willemite-II silicon nitride (I4̄3d), point defect O_N, 6.25% O
functional: PBE+D3(BJ)
remark: doubtful
total spin moment per cell: 0.163 μB
largest on-site spin moment: 0.053 μB

AlBN₂ (P3m1), point defect Zn_Al, 1 in 9
functional: PBEsol
energy of substitution: 4.2 eV

indium antimonide, point defect Sn_Sb, 1 in 16
functional: PBEsol
cell parameter a: 6.519 Å
average nearest-neighbor distance at the 4-coordinate dopant site: 2.776 Å
volumetric strain based on volume per atom: -0.102 %

WMoS₂Se₂ (P3m1), point defect Bi_S (next to 3 W), under +1.5% of biaxial strain in the (0001) plane, 1 in 8
functional: PBE+D3(BJ)
cell parameter a: 3.261 Å
c-axis length: 12.68 Å
average nearest-neighbor distance at the 3-coordinate dopant site: 2.863 Å
volumetric strain based on volume per atom: 2.542 %

Pt10AuAlP2 (Pmmm), neutral Au-on-Pt antisite (11-fold site), 28-atom cell, from the pure elements
functional: PET-MAD-S 1.6 (machine-learned potential)
E_f: 0.8 eV

In₂SeS (P3̄m1), atomically thin sheet, 2 layers
functional: PBE+D3(BJ)
cleavage energy: 0.3 J m⁻²

CuSnO₂ (P4mm), atomically thin sheet, 3 layers
functional: LDA
remark: doubtful
cleavage energy: 0.4 J m⁻²

(111) Rb₂SbCl₆ surface (Fm3̄m), 17.5 Å film
functional: r²SCAN+rVV10
DOS within ~0.2 eV of E_F: 0.364 states/eV per atom

(100) Ni₂GaAs surface (Pmn2₁), 6.9 Å film
functional: PET-OMat-S (machine-learned potential)
surface energy σ: 1.2 J m⁻²

Ta2NbN3 (P-62c), (10-10) surface, 9.0 Å film
functional: PBEsol
surface energy σ: 3.5 J m⁻²

(112̄0) CaMg₂Bi₂ surface (P3̄m1), 4.8 Å film
functional: LDA
theoretical bandgap: 1.2 eV

InGa₃O₆ (Cm), neutral point defect V_O (site 2 of 6), 30-atom cell
functional: r2SCAN
largest host-atom relaxation distance: 0.196 Å

Li₃YBi₂ (P3̄m1), neutral point defect V_Li (14-fold site), 36-atom cell, from the pure elements
functional: PET-OMat-S (machine-learned potential)
E_f: 0.8 eV

(001) titanium orthosilicate surface (P2/c), 6.7 Å film
functional: PBEsol
CBM depth below vacuum: 4.3 eV

(112̄0) Cd₃S₂Se surface (P3m1), 6.4 Å film
functional: PBEsol
CBM depth below vacuum: 4.2 eV

In4Se3S (P3m1), neutral Se interstitial, 32-atom cell, from the pure elements
functional: PBE+D3
remark: doubtful: it includes the strain energy of another functional's geometry
E_f: 2.2 eV

In2GaAlN4 (P3m1)
functional: PBEsol
cell parameter a: 3.330 Å
c-axis length: 10.95 Å

Fe₂SeTe (P6̄m2)
functional: PBE
DOS within ~0.2 eV of E_F: 1.082 states/eV per atom
spin polarization near the Fermi level: -42.88 %
largest on-site spin moment: 2.216 μB

InSbSTe₂ (R3m), atomically thin sheet, 2 layers
functional: HSE06@PBE
remark: doubtful
CBM depth below vacuum: 4.8 eV

FeTi2S4 (C2/m), (001) surface, 10.0 Å film
functional: PBEsol
remark: doubtful
E_vac − E_F: 5.0 eV

CaSnTa2O7 (Imma)
functional: PBE0
remark: doubtful: it includes the strain energy of another functional's geometry
mixing enthalpy with respect to Fd3̄m Ca₂Ta₂O₇ and Fd3̄m Sn₂Ta₂O₇: -5.194 meV per atom

cubic perovskite barium stannate
functional: PBEsol
cell parameter a: 4.125 Å
mass per unit volume: 7.194 g/cm^3
⟨d_NN⟩: 2.233 Å
mean interatomic distance between barium and its 12 nearest neighbouring atoms: 2.917 Å
measured: a = 4.117 Å (powder, X-ray diffraction), density 7.232 g/cm³ (perovskite type, X-ray cell volume)

GaAlAsSb (P3m1)
functional: PET-OMat-S+D3(BJ) (machine-learned potential)
elastic stiffness constant C44: 26.42 GPa
Poisson's ratio (Hill): 0.273
empirically estimated Vickers hardness: 4.759 GPa

ScCoTeSe (P3m1)
functional: PET-OMat-S (machine-learned potential)
V/N: 21 A^3/atom